At the HSE06 level, PbBi2NiO6 (lead bismuth nickel oxide) in R3 shows a computed band gap of 3.0 eV.

At the HSE06 level, MnSe2O8 in C2/m shows a computed band gap of 3.5 eV.

According to HSE06, Zn4SiS6 in Cc has a computed band gap of 2.9 eV.

At the HSE06 level, Pt2O3F2 in P-1 shows a computed band gap of 0.9 eV.

According to HSE06, C4H4CaO6 in C2/c has a computed band gap of 6.3 eV.

According to HSE06, Ag2Mn3S6 (silver manganese sulfide) in C2/m has a computed band gap of 0.0 eV.

According to HSE06, BaNiPu2S4 (barium nickel plutonium sulfide) in Cmcm has a computed band gap of 0.1 eV.

At the r2SCAN+U level, In2WO4 in P-3m1 shows a computed band gap of 2.3 eV.

At the HSE06 level, Ni2InSe3 (nickel indium selenide) in P-3m1 shows a computed band gap of 0.0 eV.

According to HSE06, C9H15CoNO7P2 in Cc has a computed band gap of 5.0 eV.

At the HSE06 level, Bi2MgO5 in Pbca shows a computed band gap of 1.7 eV.

At the r2SCAN level, RbUNbO6 (rubidium uranium niobium oxide) in Imma shows a computed band gap of 2.0 eV.

According to HSE06, Ba3Ta2S8 (barium tantalum sulfide) in P2/m has a computed band gap of 1.4 eV.

At the r2SCAN+rVV10 level, SnBi in Fmmm shows a computed band gap of 0.0 eV.

At the HSE06 level, LiBaGaSb2 (lithium barium gallium antimonide) in I-4m2 shows a computed band gap of 0.3 eV.

At the HSE06 level, Ba2Cu2ZrSe5 (barium copper zirconium selenide) in C2/m shows a computed band gap of 0.6 eV.

At the r2SCAN level, BaAcNpN4 (barium actinium neptunium nitride) in I4mm shows a computed band gap of 0.6 eV.

According to HSE06, Tl3Zn2CrF9 (thallium zinc chromium fluoride) in C2/m has a computed band gap of 2.9 eV.

At the HSE06 level, C4H2ClF6N3O in P-1 shows a computed band gap of 4.5 eV.

At the HSE06 level, C4H2N3O4Rb in P21/c shows a computed band gap of 5.0 eV.

According to HSE06, LuPO4 in I41/a has a computed band gap of 7.9 eV. Experimentally, LuPO4 (I41/amd) has an optical gap of 8.6 eV (host exciton creation energy).

According to r2SCAN+rVV10, Ag2PbPuCl8 (silver lead plutonium chloride) in P-1 has a computed band gap of 0.2 eV.

At the HSE06 level, Mn6O7F5 in C2 shows a computed band gap of 2.5 eV.

According to r2SCAN+rVV10, SrEuAg2Sb2 in P-3m1 has a computed band gap of 0.0 eV.

At the GW (G₀W₀@r2SCAN) level, ZrSe3 (zirconium selenide) in Cmcm shows a computed band gap of 1.2 eV. In the lab, ZrSe3 (ZrSe3 type, P21/m) shows an optical gap of 1.2 eV (optical absorption).

At the HSE06 level, C4H4IN3 in Cmce shows a computed band gap of 3.6 eV.

At the HSE06 level, NaYSn2Cl8 (sodium yttrium tin chloride) in P2/m shows a computed band gap of 4.0 eV.

According to HSE06, HoP3O9 in Cc (remark: 4f levels left out) has a computed band gap of 7.6 eV.

According to GW (G₀W₀@r2SCAN), BaMgF4 (barium magnesium fluoride) in Cmc21 has a computed band gap of 11.6 eV. As measured, BaMgF4 (Cmc21) has an optical gap of 9.5 eV (absorption onset from transmission and excitation spectra).

According to HSE06, GeP in R3m has a computed band gap of 0.4 eV. In the lab, GeP (C2/m) shows a band gap of 0.9 eV.

At the HSE06 level, C6H8B2O4 in P-1 shows a computed band gap of 4.0 eV.

At the r2SCAN level, Sc6Ir5Ga in Immm shows a computed band gap of 0.0 eV.